First-principles data

- TaVAl6 (Cmmm), +1% biaxial strain in the (010) plane: DFT (PBEsol) computed band gap 0.0 eV
- trigonal BaAl<sub>2</sub>Hf<sub>2</sub>O<sub>8</sub> (P-3), lattice parameters set to BaAl<sub>2</sub>Ti<sub>2</sub>O<sub>8</sub> values: GW (G0W0@PBEsol) computed band gap 6.1 eV
- triclinic C<sub>6</sub>H<sub>12</sub>S<sub>2</sub> (P-1): evGW0@r2SCAN computed band gap 5.3 eV
- orthorhombic Mn<sub>2</sub>NiAu<sub>3</sub> (Cmmm): DFT (PBEsol) computed band gap 0.0 eV
- tetragonal Pb<sub>2</sub>ZnGe<sub>2</sub>O<sub>7</sub> (P-42<sub>1</sub>m), at 9 gigapascals: hybrid DFT (HSE06) computed band gap 3.3 eV
- tetragonal Ti<sub>4</sub>Ag<sub>3</sub>Au<sub>5</sub> (I4mm), ordered I4mm structure with 40% unlike-atom pairs: DFT (PBEsol) computed band gap 0.0 eV
- hexagonal MoP<sub>2</sub> (P6/mmm): hybrid DFT (HSE06) computed band gap 0.0 eV; vs experiment: MoP2 (orthorhombic Cmc21): band gap = 0 eV (metallic, no gap)
- cubic Kr (Im-3m): HSE06+D3 computed band gap 8.6 eV; vs experiment: Kr (solid, Fm-3m): band gap = 11.6 eV (single crystal)
- beta-As<sub>2</sub>Te<sub>3</sub> (R-3m): DFT (r2SCAN) computed band gap 0.2 eV; vs experiment: As2Te3 (amorphous): optical gap = 0.83 eV (298 K, from (αħω)^1/2 extrapolation)
- monoclinic AgBi<sub>2</sub>S<sub>3</sub>Cl (P2<sub>1</sub>/m): DFT (PBEsol) computed band gap 0.5 eV
- hexagonal Ba<sub>2</sub>Cu<sub>2</sub>BiAs (P-6m2), at 1.5 gigapascals: DFT (PBEsol) computed band gap 0.0 eV
- rhombohedral TaSe<sub>2</sub> (R3m), at 6 gigapascals: optB88-vdW computed band gap 0.0 eV; vs experiment: TaSe2 (R3m) at ambient pressure: band gap = 0 eV (a metal, no gap)
- triclinic ICl<sub>3</sub> (P-1): r2SCANh computed band gap 2.7 eV
- triclinic Cs<sub>2</sub>SnPbSe<sub>6</sub> (P1), -2% biaxial strain parallel to (001): hybrid DFT (HSE06) (remark: doubtful: it relaxed to a cell whose proportions differ from the given one's by over 8%) computed band gap 1.4 eV
- trigonal ordered In<sub>0.5</sub>Ga<sub>0.5</sub>Bi (P3m1): hybrid DFT (HSE06) computed band gap 0.0 eV
- orthorhombic ZrTiNi<sub>2</sub>Ge<sub>2</sub> (Pmn2<sub>1</sub>): DFT (PBEsol) computed band gap 0.0 eV